{"formula": "V2Sr4CO9", "sg": "Imm2, #44", "xc": "PBE+U", "mean atomic volume [Å³ per atom]": 14}
{"formula": "RuFeTe2Se2", "sg": "P2/m", "xc": "revPBE", "remark": "doubtful", "mean atomic volume [Å³ per atom]": 20}
{"formula": "hcp Ta", "sg": "P6_3/mmc, #194", "xc": "PBEsol", "mean atomic volume [Å³ per atom]": 18, "lab value": "Ta (P-421m): volume = 18.44 Å³/atom (295 K, diffraction)"}
{"formula": "SnZnTe2", "sg": "P-6m2", "xc": "rVV10", "mean atomic volume [Å³ per atom]": 37}
{"formula": "CdPbTe2", "sg": "Cm, #8", "xc": "rev-vdW-DF2", "mean atomic volume [Å³ per atom]": 32}
{"formula": "Hg2SeTe", "sg": "R-3m", "case": "at 1 GPa", "xc": "PBE", "mean atomic volume [Å³ per atom]": 26}
{"formula": "alpha-MoSi2", "sg": "I4/mmm, #139", "case": "+1.2% [001] uniaxial strain", "xc": "PBE", "mean atomic volume [Å³ per atom]": 14, "lab value": "unstrained MoSi2 (I4/mmm): volume = 13.42 Å³/atom (diffraction)"}
{"formula": "Al5InP6", "sg": "Cm, #8", "case": "-2% [010] uniaxial strain", "xc": "PBE", "mean atomic volume [Å³ per atom]": 21}
{"formula": "cubic SrTiO3", "sg": "Pm-3m", "case": "-4.5% uniaxial strain along [111]", "xc": "r2SCAN", "mean atomic volume [Å³ per atom]": 12, "lab value": "unstrained SrTiO3 (Pm-3m): volume = 11.91 Å³/atom (diffraction)"}
{"formula": "GaYN2", "sg": "P3m1, #156", "xc": "LDA", "mean atomic volume [Å³ per atom]": 14}
{"formula": "tetragonal BiOBr", "sg": "P4/nmm", "case": "+0.75% uniaxial strain along [100]", "xc": "r²SCAN+D3(BJ)", "mean atomic volume [Å³ per atom]": 21, "lab value": "unstrained BiOBr (P4/nmm): volume = 20.64 Å³/atom (diffraction)"}
{"formula": "Li9Ge4", "sg": "P63/mmc", "xc": "PET-OMAD-S (machine-learned potential)", "mean atomic volume [Å³ per atom]": 15, "lab value": "Li9Ge4 (Cmcm): volume = 16.61 Å³/atom (diffraction)"}
{"formula": "TaNbP2", "sg": "Imm2", "case": "Imm2 order with 33% unlike pairs", "xc": "PBEsol", "mean atomic volume [Å³ per atom]": 16}
{"formula": "ZnTe", "sg": "Cmcm, #63", "xc": "PET-OMat-S (machine-learned potential)", "mean atomic volume [Å³ per atom]": 24, "lab value": "ZnTe (F-43m): volume = 28.08 Å³/atom (diffraction)"}
{"formula": "Zn2GeHfO6", "sg": "R3", "case": "+1.6% biaxial strain in the (0001) plane", "xc": "PET-OMat-S+D3(BJ) (machine-learned potential)", "mean atomic volume [Å³ per atom]": 11}
{"formula": "cubic Laves phase Zn2Zr", "xc": "r2SCAN", "mean atomic volume [Å³ per atom]": 17, "lab value": "volume = 16.86 Å³/atom (diffraction)"}